Calculated properties

DFT (LDA) gives CoMnNb2Sb2 in R3m (remark: doubtful: the gap is so narrow that the bands may be inverted) an orientationally averaged effective hole mass (harmonic average) of 0.613 m_e.
DFT-PBEsol gives CuBS2 in I-42d (+1.2% biaxial strain in the (001) plane) an average electron effective mass of 0.43 m_e.
LAK gives a two-dimensional structure of BiSrS2F an electron affinity χ of 4.0 eV.
MACE-MPA-0 (machine-learned potential) gives Ba2HgB2O6 in R-3m (remark: without LO-TO splitting) a highest optical phonon frequency at Γ of 1114 cm⁻¹.
DFT-PBEsol gives MnCr2O4 in F-43m an average electron effective mass of 1.19 m_e.
DFT-r2SCAN predicts that carbon in Fd-3m (at p = 6 GPa) has a unit-cell edge length a of 3.548 angstrom, a crystallographic density Dx of 3.573 g/cm^3, a mean nearest-neighbour (NN) spacing of 1.536 angstrom, a minimum first-shell coordination distance d_min of C of 1.536 angstrom, a maximum first-shell bond length around carbon of 1.536 angstrom and a volume change of -1.294 %. When C (cubic, Fd-3m) at ambient pressure is measured, the density is 3.51 g/cm³. When C (diamond, cF8, Fd-3m) at ambient pressure is measured, a = 3.567 Å (298 K).
DFT (LDA) gives VMoN2 in P4/mmm (at 6 GPa) an electronic DOS in a window of about ±0.2 eV centered on the Fermi energy of 0.786 states/eV per atom.
DFT-PBE gives wurtzite cadmium telluride a bulk modulus B0 of 35 GPa. In experiments on CdTe (F-43m), the bulk modulus is 42.4 GPa.
DFT-r2SCAN gives Al2Ru in Fddd (remark: without LO-TO splitting) a highest optical phonon frequency at Γ of 477 cm⁻¹.
DFT-r2SCAN gives a two-dimensional structure of platinum disulfide (remark: doubtful) an orientationally averaged effective hole mass (harmonic average) of 0.761 m_e.
PET-OMAD-S (machine-learned potential) predicts that ZnCd4Mg2Se7 in R3m has a lowest optical phonon frequency at Γ (imaginary shown as negative) of 18.67 cm⁻¹.
PBE+U predicts that VTl5O4 in Pmn2_1 has a total magnetic moment per atom of 0.0 μB per atom.